Formula	Symmetry	Case	Theory	V/N [Å^3/atom]	measured
Al₂NiRu	Pmn2₁	-	DFT-PBE	14.0	-
MnP-type NiSi	Pnma	+2.4% biaxial strain in the (001) plane	DFT-PBE	12.5	unstrained NiSi (Pnma): volume 12.10 Å³/atom (diffraction)